First-principles data

| Formula | Symmetry | Case | Method | Remark | K0 [GPa] | expt. |
|---|---|---|---|---|---|---|
| zinc-blende boron phosphide | - | - | r2SCAN+D3(BJ) | - | 173 | bulk modulus = 172 GPa |
| Ga4P2AsSb | R3m, No. 160 | - | PBE | - | 61 | - |
| MgGdCo4 | F-43m, No. 216 | - | PET-OMat-S (machine-learned potential) | not the ground state | 105 | - |
| InAlPSb | P-4m2 | - | PBEsol | - | 60 | - |
| Hf5NbN6 | C2/m, No. 12 | - | MACE-MPA-0 (machine-learned potential) | - | 278 | - |
| Mg2ZrTiO6 | P4/mmm, No. 123 | - | SevenNet-0 (machine-learned potential) | - | 175 | - |
| Zn3SeTe2 | I-4m2, No. 119 | - | LDA | - | 60 | - |
| HfTaC2 | P4/mmm | on the lattice of TiTaC2 | SevenNet-l3i5 (machine-learned potential) | - | 418 | - |
| InAlO3 | R32, No. 155 | - | MACE-MPA-0+D3(BJ) (machine-learned potential) | - | 194 | - |
| Y4Se3 | R-3m | - | PET-OMAD-S (machine-learned potential) | - | 70 | - |
| WNbS2Se2 | P-6m2, No. 187 | - | GFN1-xTB (tight binding) | - | 50 | - |
| K2RuMoO6 | P4/mmm, No. 123 | - | PET-OMat-S (machine-learned potential) | - | 158 | - |
| ZrSiC2 | P63mc | - | PET-MAD-S 1.6 (machine-learned potential) | - | 158 | - |
| Li2TaNbO6 | R-3, No. 148 | - | MACE-MPA-0 (machine-learned potential) | - | 141 | - |
| PtGeSeTe | P4/mmm | - | PBEsol | - | 96 | - |
| aluminum antimonide | F-43m, No. 216 | on the lattice of GaSb | MACE-MPA-0 (machine-learned potential) | - | 54 | unstrained AlSb (F-43m): bulk modulus = 58.2 GPa |
| NbMo2N3 | P63/mmc, No. 194 | - | PET-MAD-S 1.6 (machine-learned potential) | - | 299 | - |
| Mg5Se4Te | Imm2, No. 44 | - | PET-OMAD-S (machine-learned potential) | - | 43 | - |
| rock-salt germanium telluride | - | - | LDA | - | 60 | GeTe (R3m): bulk modulus = 49.9 GPa |
| CaIn2Si2 | P4mm | - | PET-OMat-S (machine-learned potential) | - | 42 | - |
| WNbS3Se | Cm, No. 8 | - | GFN1-xTB (tight binding) | - | 61 | - |
| SrCaNb2O6 | P4/mmm | - | MACE-MPA-0 (machine-learned potential) | - | 181 | - |
| wurtzite AlN | P63mc | on the lattice of GaN | PET-MAD-S 1.6+D3(BJ) (machine-learned potential) | - | 143 | unstrained AlN (wurtzite, P63mc): bulk modulus = 210 GPa (derived from measured elastic constants) |
| WNbVSi6 | P2, No. 3 | - | SevenNet-l3i5 (machine-learned potential) | - | 184 | - |
| zirconium diselenide | P-3m1, No. 164 | - | vdW-DF-cx | - | 40 | - |
| TaNbBi2 | C2, No. 5 | - | PET-OMat-S+D3(BJ) (machine-learned potential) | - | 127 | - |
| L12 HfIr3 | - | - | MACE-MPA-0 (machine-learned potential) | - | 271 | bulk modulus = 279 GPa (powder, high-pressure X-ray diffraction) |
| LaAuSb2 | P4/nmm | - | PET-OMat-S (machine-learned potential) | - | 61 | - |
| aluminum tantalate | Cmmm, No. 65 | - | MACE-MPA-0 (machine-learned potential) | - | 202 | - |
| Sc2CS | R3m, No. 160 | - | PET-MAD-S 1.6 (machine-learned potential) | - | 79 | - |
| SC16 aluminum arsenide | - | - | PET-OMAD-S (machine-learned potential) | - | 67 | AlAs (zincblende, F-43m): bulk modulus = 77 GPa |
| HfSSe | P3m1, No. 156 | - | rev-vdW-DF2 | - | 36 | - |